According to r2SCAN meta-GGA, orthorhombic Sr₃As₄ (Fdd2) has a V/N of 28.8 Å3/atom. Experiment gives it a volume of 28.30 Å³/atom (diffraction).
According to r2SCAN meta-GGA, a silicon-for-bismuth substitution in trigonal In₂GaP₂Bi (P3m1) (1/4 substitution) has an electronic density of states near the Fermi level (within about 0.4 eV) of 0.103 states/eV per atom.
At the DFT (PBEsol) level, tetragonal GaSb (gallium(III) antimonide) (I4̄m2) shows a V/N of 22.7 Å3/atom.
At the DFT (PBEsol) level, cubic AlGa₃P₄ (P4̄3m) shows a length of lattice vector a of 5.445 Å.
At the MACE-MPA-0 (machine-learned potential) level, a hafnium-for-tantalum substitution in trigonal TaSi₂ (tantalum disilicide) (P3₁12) (1/9 substitution) shows a substitution energy E_sub of 0.27 eV.
At the PBE+D3(BJ) level, monoclinic In₄TeSe₂S (Pm) shows an incompressibility of 25 GPa.
At the DFT (PBE) level, neutral iron on the cobalt site in orthorhombic Fe₃Co₂Ni (Cmmm) (24 atoms per supercell, pure elements as reference) shows a formation enthalpy of 0.04 eV.
At the PBE+D3(BJ) level, an ultrathin sheet of 2H-tantalum disulphide (1-layer-thick film) shows an electronic density of states near the Fermi level (within about 0.2 eV) of 0.742 states/eV per atom.
According to r2SCAN meta-GGA, the (110) facet of B2 TiRu (film thickness 12.9 Å) has a work function of 4.52 eV.
At the DFT (PBEsol) level, the (112̄0) facet of trigonal Hg₂STe (P3m1) (film thickness 6.6 Å) shows a calculated smallest direct gap of 1.165 eV.
According to optB88-vdW, monoclinic Nb₃W₃C₅ (Cm) has a formation energy per atom of -0.33 eV atom⁻¹.
At the DFT (PBEsol) level, the (110) surface of TaZrCN (P4/mmm) (9.0 Å film) shows a γ_surf of 1.73 J/m2.
At the rev-vdW-DF2 level, the (010) surface of Y2ScGaN4 (Cm) (8.1 Å film) (remark: doubtful: it includes the strain energy of another functional's geometry) shows a γ_surf of 2.32 J/m2.
At the DFT (PBEsol) level, an indium-for-cadmium substitution (next to 1 S and 3 Se) in trigonal HgCd₂S₂Se (P3m1) (1/8 substitution) shows a substitution energy E_sub of 0.34 eV.
At the DFT (PBE) level, the (001) facet of tetragonal Hf₅Te₄ (I4/m) (film thickness 7.6 Å) shows a work function of 3.91 eV.
According to DFT (PBE), the (001) facet of orthorhombic MoGeSi (Cmcm) (film thickness 9.3 Å) has a mean nearest-neighbor separation of 2.570 Å, a film thickness t from the outermost nuclear positions of 7.344 Å and a closest atom–atom distance of 2.550 Å.
According to DFT-LDA, rhombohedral NaMoO₂ (R3̄m) has an electronic density of states near the Fermi level (within about 0.2 eV) of 0.266 states/eV per atom and a mean Fermi speed of 6.336 10⁵ m/s.
According to DFT-LDA, an ultrathin sheet of rhombohedral VGe₂As (R3m) (2 layers thick) has an energy of cleavage of 0.80 J/m2.
At the DFT (PBE) level, TiVO4 (I-4m2) shows a length of lattice vector a of 3.780 Å, a length of lattice vector c of 9.584 Å, a density of 3.949 g cm⁻³, a mean nearest-neighbor separation of 1.933 Å and a closest atom–atom distance of 1.927 Å.
At the DFT (PBE) level, Fe2Co3Al (P4/mmm) shows a magnetic moment per atom of 1.62 μB per atom.
According to DFT (PBEsol), a slab model of the (112̄0) surface of MgZnSe₂ (thickness ≈ 8 Å, indexed as {110} in the underlying cubic cell) has an ionization energy of 5.98 eV.
According to PBE0@PBE, an ultrathin sheet of monoclinic WMoTe₄ (C2/m) (2 layers thick) has an ionization energy of 5.20 eV.
According to LAK, an ultrathin sheet of Al₃BN₄ (remark: doubtful: it includes the strain energy of another functional's geometry) has a mixing energy relative to isostructural BN and AlN sheets of 205.8 meV atom⁻¹.
At the DFT (PBE) level, the (100) facet of tetragonal In₂GaP₃ (I4̄m2) (film thickness 8.1 Å) shows an EA of 3.90 eV.
According to HSE06@PBE, the (110) facet of B3 magnesium monoxide (film thickness 9.8 Å) has an EA of 2.46 eV. Experiment gives MgO (Fm-3m) an electron affinity of 1 eV.
At the DFT (PBEsol) level, hexagonal LiCo₂ (P6₃/mmc) shows an electronic density of states near the Fermi level (within about 0.4 eV) of 0.992 states/eV per atom, a spin polarisation of the electronic states near the Fermi level of -55.91 %, a Voigt–Reuss–Hill shear modulus of 57.19 GPa, an aggregate Young's modulus Y (VRH) of 147.5 GPa, a C11 of 206.4 GPa and a C12 of 75.97 GPa.
At the RPBE level, a nickel-for-zinc substitution (site 1 of 2) in trigonal Mg₃CdZn₂O₆ (P3m1) (1/6 substitution) (remark: doubtful: the moment doesn't fit the electron count, so bands are partly filled on this k-mesh) shows a M_tot per cell of 2.125 Bohr magnetons and a largest local magnetic moment (spin contribution) of 1.502 Bohr magnetons.
According to DFT (PBEsol), the (101̄0) facet of hexagonal PdNiSi (P6̄2m) (film thickness 5.3 Å) has a work function of 4.77 eV.
According to PBE+D3(BJ), an ultrathin sheet of orthorhombic TiOBr (titanium(III) oxybromide) (Pmmn) (1-layer-thick film) has a work function of 4.77 eV.
According to DFT (PBEsol), the (001) facet of orthorhombic perovskite barium cerium oxide (Pnma) (film thickness 12.4 Å) has an ionization energy of 5.11 eV.
At the DFT (PBEsol) level, an ultrathin sheet of CrCl₃ (chromic chloride) shows a magnetic moment per atom of 0.75 μB per atom.
At the DFT-LDA level, an ultrathin sheet of litharge (plumbous oxide) (1-layer-thick film) shows an ionization energy of 4.93 eV.